Calculated properties

[vdW-DF-cx] (101) tetragonal SrCo2As2 surface (space group #139), 7.5 Å slab: WF = 3.76 eV
[vdW-DF] rhombohedral graphite (carbon) (space group #166), 2D sheet, 3-layer slab (remark: doubtful): WF = 4.45 eV; vs experiment: C (graphene, P63/mmc): work function 4.31 eV (monolayer, film, 300 K, scanning Kelvin probe microscopy with gold-calibrated tip)
[PBE] NiAgCu4 (space group Cm), (010) surface, 5.5 Å film: WF = 4.61 eV
[PBE] AlCu3, (111) surface slab, ~8 Å thick, outermost Al replaced by Fe: WF = 4.79 eV
[PBEsol] (110) orthorhombic FeCoB surface (space group #69), 5.3 Å slab: WF = 4.54 eV
[PBEsol] CrB-type CaSi (space group Cmcm), (001) surface, 9.7 Å film: WF = 3.46 eV
[PBE] NiSi (nickel monosilicide), (100) surface slab, ~8 Å thick, outermost Si replaced by Ge: WF = 4.67 eV
[revPBE] NaHg2 (space group P6/mmm), (10-10) surface, 17.9 Å film: WF = 2.91 eV